Compound	Symmetry	Case	Theory	Result	experimental value
K2PtBr4	P4/mmm	-	GGA-PBEsol	static dielectric constant 5.9	static permittivity 4.2 (along c, far-infrared reflectance)
BaZnGe3	I4mm	Au substituting for Zn, 1 in 5	GGA-PBEsol	density of states within about 0.4 eV of the Fermi level 0.318 states/eV per atom	-
B2 NiAl	-	Hf-for-Al substitution, 3.12% Hf	rev-vdW-DF2	density of states within about 0.4 eV of the Fermi level 0.427 states/eV per atom	-
Pt7Ag4	C2/m	(100) face, 8.9 Å film	GGA-PBEsol	work function 4.86 eV	-